DFT results

[r2SCAN meta-GGA] Ni6CuB2 in Immm, orthorhombic: V/N = 9.4 Å3/atom
[r2SCAN meta-GGA] Sr2Ag2Sn in P4/mbm, tetragonal: V/N = 28.4 Å3/atom
[r2SCAN meta-GGA] CsAgAlF6 in Pnma, orthorhombic: V/N = 15.3 Å3/atom; vs experimental value: volume = 15.37 Å³/atom (diffraction)
[r²SCAN+U+rVV10] Tl3CdMn2Cl9 in P-3m1, trigonal: V/N = 25.6 Å3/atom
[r²SCAN+U] Tl2NiInF6 in Fm-3m, cubic: V/N = 15.7 Å3/atom
[r2SCAN meta-GGA] Pd9SnBi2 in P4/mmm: V/N = 16.9 Å3/atom
[r²SCAN+U+rVV10] Mn(N2H5)Cl3·2H2O in P21/c: V/N = 10.9 Å3/atom; vs experimental value: volume = 11.33 Å³/atom (293 K, diffraction)
[r2SCAN meta-GGA] CaLaSi in Pnma, orthorhombic: V/N = 28.8 Å3/atom
[r2SCAN meta-GGA] Mg12PdCu6 in Im-3, cubic: V/N = 17.5 Å3/atom
[r2SCAN meta-GGA] Ca2Zn3Ga4Al in P-4m2, tetragonal: V/N = 18.9 Å3/atom
[r²SCAN+rVV10] UGeSe4 in P2/m, monoclinic: V/N = 27.7 Å3/atom
[r2SCAN meta-GGA] Y4Co3Zn in Pmm2: V/N = 21.6 Å3/atom
[r2SCAN meta-GGA] Ni6Ge2Si in P-62m, hexagonal: V/N = 11.5 Å3/atom
[r²SCAN+rVV10] Na3La2PaSe6 in C2/m, monoclinic: V/N = 27.3 Å3/atom
[r²SCAN+rVV10] antifluorite Rb2Te in Fm-3m: V/N = 50.7 Å3/atom
[r²SCAN+rVV10] Sn5(BF4)F9 in P21/c, monoclinic: V/N = 16.1 Å3/atom; vs experimental value: volume = 16.84 Å³/atom (diffraction)
[r²SCAN+rVV10] MgI2·H2O in Pnma, orthorhombic: V/N = 21.3 Å3/atom
[r²SCAN+rVV10] NaYbCl4 in P2/c, monoclinic: V/N = 26.0 Å3/atom
[r²SCAN+rVV10] C5H5NO3S in P21/c, monoclinic: V/N = 9.4 Å3/atom; vs experimental value: volume = 10.26 Å³/atom (298 K, diffraction)
[r2SCAN meta-GGA] AgMnUSe4 in Imma: V/N = 25.0 Å3/atom
[r2SCAN meta-GGA] BaAuO2 in P63/mmc, hexagonal: V/N = 23.4 Å3/atom
[r²SCAN+rVV10] Cs3BaCe2S6 in C2/m, monoclinic: V/N = 32.3 Å3/atom
[r²SCAN+U] YAcFe2O6 in Cm: V/N = 12.1 Å3/atom
[r2SCAN meta-GGA] Sc2MnIr3 in P63/mmc, hexagonal: V/N = 16.2 Å3/atom
[r2SCAN meta-GGA] Cu2AlSnSe4 in I-42m: V/N = 23.8 Å3/atom
[r²SCAN+rVV10] Fr2Hg3Te2 in C2/m, monoclinic: V/N = 40.0 Å3/atom
[r²SCAN+U+rVV10] Fr2VCl5F in I4mm, tetragonal: V/N = 29.6 Å3/atom
[r²SCAN+rVV10] LuMnInSe3 in Cmcm: V/N = 25.5 Å3/atom
[r2SCAN meta-GGA] LiCa2CoN2 in P42/mnm, tetragonal: V/N = 15.3 Å3/atom
[r²SCAN+rVV10] CaAlCl5 in C2/c, monoclinic: V/N = 29.0 Å3/atom
[r²SCAN+rVV10] Rb2CuVSe4 in Fddd: V/N = 28.7 Å3/atom
[r²SCAN+U] KLi2NpBr6 in R3: V/N = 30.5 Å3/atom